With GFN1-xTB (tight binding), we obtain for PbSi4C5 [#156] (remark: without LO-TO splitting) a highest zone-center phonon frequency of 867 cm-1. Calculations on Ta3Nb3C2B4 [#164] with MACE-MPA-0 (machine-learned potential) (remark: without LO-TO splitting) yield a highest zone-center phonon frequency of 687 cm-1. With vdW-DF2, we obtain for Ge-I (remark: without LO-TO splitting) a highest zone-center phonon frequency of 231 cm-1. In experiments on it, the highest zone-centre phonon is 301 cm⁻¹ (diamond type, Raman scattering). Calculations on Nb2CrSi6 [#21] with MACE-MPA-0 (machine-learned potential) (remark: without LO-TO splitting) yield a highest zone-center phonon frequency of 423 cm-1. With LDA, we obtain for L10 AuCu (biaxially strained by -1% in the (001) plane) (remark: without LO-TO splitting) a highest zone-center phonon frequency of 212 cm-1. Calculations on Co5Pd [#164] with MACE-MPA-0 (machine-learned potential) (remark: without LO-TO splitting) yield a highest zone-center phonon frequency of 245 cm-1. Calculations on TiS [#187] (-1% uniaxial deformation along [0001]) with GFN1-xTB (tight binding) (remark: without LO-TO splitting) yield a highest zone-center phonon frequency of 295 cm-1. With PET-MAD-S 1.6+D3(BJ) (machine-learned potential), we obtain for HgBr2 [#137] (under biaxial strain of -3% in the (001) plane, other dimensions fixed) (remark: without LO-TO splitting) a highest zone-center phonon frequency of 176 cm-1. Calculations on In3GaS4 [#65] (cell parameters taken from In3GaSe4) with MACE-MPA-0 (machine-learned potential) (remark: without LO-TO splitting) yield a highest zone-center phonon frequency of 178 cm-1. With PBEsol, we obtain for zinc-blende CuCl [F-43m] (+2% uniaxial strain along [001]) (remark: without LO-TO splitting) a highest zone-center phonon frequency of 174 cm-1. As measured, unstrained CuCl (F-43m) has a highest zone-centre phonon of 173 cm⁻¹ (single crystal, 80 K, Raman). Calculations on Ga4TeSeS2 [#156] (+1% uniaxial deformation along [1-100]) with PBE+D3(BJ) (remark: without LO-TO splitting) yield a highest zone-center phonon frequency of 330 cm-1. With PW91, we obtain for SiGe [Pmna] (+4.5% shear strain between [100] and [010]) (remark: without LO-TO splitting) a highest zone-center phonon frequency of 475 cm-1. In experiments on Si0.5Ge0.5 (diamond-type random alloy, Fd-3m), the highest zone-centre phonon is 490 cm⁻¹ (film, 300 K, Raman scattering). With PBEsol, we obtain for Ba3ZrHf2O9 [#123] (biaxially strained by +0.5% in the (001) plane) (remark: without LO-TO splitting) a highest zone-center phonon frequency of 741 cm-1. Calculations on a 2D sheet of HfTiSe4 (cell parameters taken from HfZrSe4) with PBEsol (remark: without LO-TO splitting) yield a highest zone-center phonon frequency of 251 cm-1. Calculations on zinc-blende CdTe (biaxially strained by -1.5% in the (001) plane) with PBEsol (remark: without LO-TO splitting) yield a highest zone-center phonon frequency of 147 cm-1. As measured, unstrained CdTe (F-43m) has a highest zone-centre phonon of 141 cm⁻¹ (Raman scattering). With r2SCAN, we obtain for CsCl-type RuAl (remark: without LO-TO splitting) a highest zone-center phonon frequency of 326 cm-1. With LDA, we obtain for tetragonal rutile SnO2 (under uniaxial strain of +2% in the [001] direction, other dimensions fixed) (remark: without LO-TO splitting) a highest zone-center phonon frequency of 720 cm-1. In experiments on unstrained SnO2 (rutile, P42/mnm), the highest zone-centre phonon is 777 cm⁻¹ (single crystal, B2g mode). Calculations on In4PAs2Sb [#38] with PET-OMat-S (machine-learned potential) (remark: without LO-TO splitting) yield a highest zone-center phonon frequency of 271 cm-1. With PBE, we obtain for a 2D sheet of GaN (remark: without LO-TO splitting) a highest zone-center phonon frequency of 698 cm-1. Calculations on ZB GaAs (sheared by +1.5% between the [110] and [001] axes) with PBE+D3 (remark: without LO-TO splitting) yield a highest zone-center phonon frequency of 265 cm-1. Experimentally, unstrained GaAs (F-43m) has a highest zone-centre phonon of 269.1 cm⁻¹ (polycrystal, 295 K, micro-Raman). Calculations on hexagonal Li3P with r2SCAN (remark: without LO-TO splitting) yield a highest zone-center phonon frequency of 492 cm-1. Calculations on a 2D sheet of PbSe (cell parameters taken from SnSe) with PBE (remark: doubtful: a control may not isolate what it is meant to, or may not be quite as described; without LO-TO splitting) yield a highest zone-center phonon frequency of 161 cm-1. With PET-OMAD-S (machine-learned potential), we obtain for rock-salt SnS [Fm-3m] (remark: without LO-TO splitting) a highest zone-center phonon frequency of 45 cm-1. With PET-OMat-S (machine-learned potential), we obtain for TaNbC2 [#123] (under uniaxial strain of +1.5% in the [110] direction, other dimensions fixed) (remark: without LO-TO splitting) a highest zone-center phonon frequency of 567 cm-1. Calculations on Fe2Co3PdNi2 [#25] with MACE-MPA-0 (machine-learned potential) (remark: without LO-TO splitting) yield a highest zone-center phonon frequency of 235 cm-1. With SevenNet-l3i5 (machine-learned potential), we obtain for BaSr2Ti3O9 [#164] (remark: without LO-TO splitting) a highest zone-center phonon frequency of 764 cm-1. With PBE, we obtain for LaTiO2S [#123] (remark: without LO-TO splitting) a highest zone-center phonon frequency of 433 cm-1. Calculations on InAlSb2 [#115] (+1% uniaxial deformation along [100]) with PBEsol (remark: without LO-TO splitting) yield a highest zone-center phonon frequency of 305 cm-1. With LDA, we obtain for Li5GaN2Te [P4/mmm] (remark: without LO-TO splitting) a highest zone-center phonon frequency of 827 cm-1. Calculations on LaAlTe3 [#156] with r2SCAN+D3(BJ) (remark: without LO-TO splitting) yield a highest zone-center phonon frequency of 360 cm-1. Calculations on SnGe7Si4 [#8] with MACE-MPA-0 (machine-learned potential) (remark: without LO-TO splitting) yield a highest zone-center phonon frequency of 397 cm-1. With rVV10, we obtain for SnO [#31] (remark: without LO-TO splitting) a highest zone-center phonon frequency of 460 cm-1.